Computed values

Task: estimate the BLYP result for B5PAs2Sb2 (space group Imm2).
Answer: volume per atom 16.2 Å3/atom

Q: What does DFT (PBEsol) give for monoclinic Ag2Au3In (space group C2, #5)?
A: The volume per atom is 17.5 Å3/atom.

Task: estimate the DFT (r2SCAN) result for cubic Rb2AgRuF6 (space group Fm-3m, #225).
Answer: volume per atom 16.6 Å3/atom

Q: What does hybrid DFT (HSE06) give for tetragonal Gd2AgZn (space group P4/mmm, #123)?
A: The volume per atom is 24.4 Å3/atom.

Task: estimate the DFT (PBEsol) result for tetragonal Ga5Al2Sb7 (space group I-4m2, #119) (+2.4% uniaxial strain along [001]).
Answer: volume per atom 29.0 Å3/atom

Task: estimate the DFT (r2SCAN) result for Ir3CuZn4 (space group Fmmm).
Answer: volume per atom 13.4 Å3/atom

In the lab, unstrained BaRuO3 (R-3m) shows a volume of 13.78 Å³/atom (diffraction).
Q: What does DFT (r2SCAN) give for 9R-barium ruthenate (space group R-3m, #166) (+0.75% uniaxial strain along [1-100])?
A: The volume per atom is 13.8 Å3/atom.

Task: estimate the DFT (r2SCAN) result for tetragonal YScSi (space group I4/mmm, #139).
Answer: volume per atom 22.9 Å3/atom

Task: estimate the r2SCAN+D3(BJ) result for monoclinic ordered SnS0.5Se1.5 (space group Cm, #8).
Answer: volume per atom 32.1 Å3/atom

Task: estimate the hybrid DFT (HSE06) result for BaSiCl6 (space group Fm-3m).
Answer: volume per atom 36.3 Å3/atom

Task: estimate the PET-OMAD-S (machine-learned potential) result for tetragonal Sc2TeN (space group P4/mmm, #123).
Answer: volume per atom 18.4 Å3/atom

Task: estimate the DFT (r2SCAN) result for trigonal NaGeBiTe3 (space group P3m1, #156) (+2% uniaxial strain along [0001]).
Answer: volume per atom 31.4 Å3/atom

Task: estimate the DFT (PBEsol) result for WTiSn2Se8 (space group C2/m).
Answer: volume per atom 24.5 Å3/atom

Q: What does PET-MAD-S 1.6 (machine-learned potential) give for monoclinic GaB3N2P2 (space group Pm, #6)?
A: The volume per atom is 11.9 Å3/atom.

Task: estimate the vdW-DF-cx result for monoclinic CuNiO2 (space group C2/m, #12).
Answer: volume per atom 10.2 Å3/atom

Q: What does DFT (PBEsol) give for monoclinic MnFe4 (space group C2/m, #12)?
A: The volume per atom is 10.9 Å3/atom.

Q: What does r2SCAN+rVV10 give for rhombohedral CBrAs (space group R3m, #160)?
A: The volume per atom is 29.1 Å3/atom.

Task: estimate the DFT (r2SCAN) result for tetragonal LiNi2Al (space group P4/mmm, #123).
Answer: volume per atom 11.2 Å3/atom

Q: What does EAM (force field) give for monoclinic Ag3Pd5 (space group Cm, #8)?
A: The volume per atom is 15.5 Å3/atom.

Q: What does DFT (r2SCAN) give for monoclinic NbMoCr3C2 (space group Cm, #8)?
A: The volume per atom is 10.7 Å3/atom.

Task: estimate the EAM (force field) result for Ni8CuAu3 (space group P-6m2) (at 1.5 GPa).
Answer: volume per atom 12.7 Å3/atom

Task: estimate the DFT (LDA) result for trigonal Ag2NiSn (space group P3m1, #156).
Answer: volume per atom 16.4 Å3/atom

Task: estimate the MACE-MPA-0 (machine-learned potential) result for monoclinic Bi2Si2O7 (space group C2/m, #12) (+1% biaxial strain in the (001) plane).
Answer: volume per atom 14.4 Å3/atom

As measured, GeF4 (I-43m) has a volume of 16.50 Å³/atom (diffraction).
Task: estimate the rVV10 result for monoclinic germanium tetrafluoride (GeF4) (space group C2/c, #15) (remark: doubtful: two programs disagree under rVV10).
Answer: volume per atom 14.3 Å3/atom

Task: estimate the DFT (r2SCAN) result for orthorhombic HfRhP (space group Pnma, #62).
Answer: volume per atom 14.9 Å3/atom

Q: What does DFT (PBEsol) give for rhombohedral ordered Sn0.5Si0.5C7 (space group R3m, #160)?
A: The volume per atom is 7.3 Å3/atom.

Task: estimate the hybrid DFT (HSE06) result for Fe5Pt4Ni (space group P4/mmm).
Answer: volume per atom 13.8 Å3/atom

Q: What does MACE-MPA-0 (machine-learned potential) give for tetragonal Y2AgCd (space group P4/mmm, #123)?
A: The volume per atom is 25.4 Å3/atom.

Task: estimate the SevenNet-0 (machine-learned potential) result for tetragonal PtAgIr6 (space group P4/mmm, #123).
Answer: volume per atom 15.0 Å3/atom

Q: What does hybrid DFT (HSE06) give for cubic CaCu (space group Pm-3m, #221)?
A: The volume per atom is 23.5 Å3/atom.

Task: estimate the hybrid DFT (HSE06) result for rhombohedral ZnIn4As4S (space group R3m, #160).
Answer: volume per atom 26.9 Å3/atom

Task: estimate the MACE-MPA-0 (machine-learned potential) result for cubic TiGa4 (space group Im-3m, #229).
Answer: volume per atom 21.4 Å3/atom